First-principles data

Task: estimate the r2SCAN+rVV10 result for SnZrS4 [P-3m1].
Answer: volume 22.9 Å³/atom

Q: What does PET-MAD-S 1.6 (machine-learned potential) give for Sr6GeN2S [P4/mmm]?
A: The volume is 26.4 Å³/atom.

Experiment gives Sb (R-3m) at ambient pressure a volume of 29.96 Å³/atom (4 K, diffraction).
Q: What does GGA-PBEsol give for rhombohedral Sb [R-3m] (at 6 gigapascals) (remark: doubtful)?
A: The volume is 26.4 Å³/atom.

Task: estimate the PET-OMAD-S (machine-learned potential) result for SnCuBi2 [C2/m] (at 0.5 gigapascals).
Answer: volume 24.5 Å³/atom